First-principles data

Crystal & Symmetry & Case & Method & Remark & Calculated largest spacing between adjacent energy levels near the Fermi level [eV] & Calculated ε(lowest unoccupied) − ε(highest occupied) [eV] & measured \\
\hline
NaCaClBr2 & Cmcm & I_Br center, 1 in every 12 substituted & HSE06+SOC & - & 4.968 & 4.968 & - \\
Sr2SnO4 & Cmce & As_O center (4-fold site), 1 in every 16 substituted & PBEsol & - & 0.910 & 0.000 & undoped Sr2SnO4 (Cmce): optical gap 4.6 eV (roughly, at an unstated temperature, by optical absorption) \\
Gd12AsO17 & P31m & - & PBEsol & - & 1.953 & 0.031 & - \\
Al2B3P4As & R3m & - & GW (G₀W₀@r2SCAN) & - & 1.297 & 1.297 & - \\
RaSrBr4 & R-3m & Y_Sr center, 1 in every 4 substituted & HSE06 & doubtful: the run may have ended in a false, metastable or unconverged electronic or spin state & 4.465 & 0.504 & - \\
NaICl2 & R-3m & neutral Cl vacancy, 28-atom cell & PBEsol & - & 1.716 & 0.000 & - \\
tausonite (SrTiO3) & - & W_Ti center, 1 in every 8 substituted & DD-r2SCANH & - & 2.873 & 0.000 & undoped SrTiO3 (Pm-3m): band gap 3.2 eV (298 K) \\
CaSeO4 & Cmce & S_O center (site 1 of 3), 1 in every 16 substituted & revPBE0 & - & 5.285 & 5.285 & - \\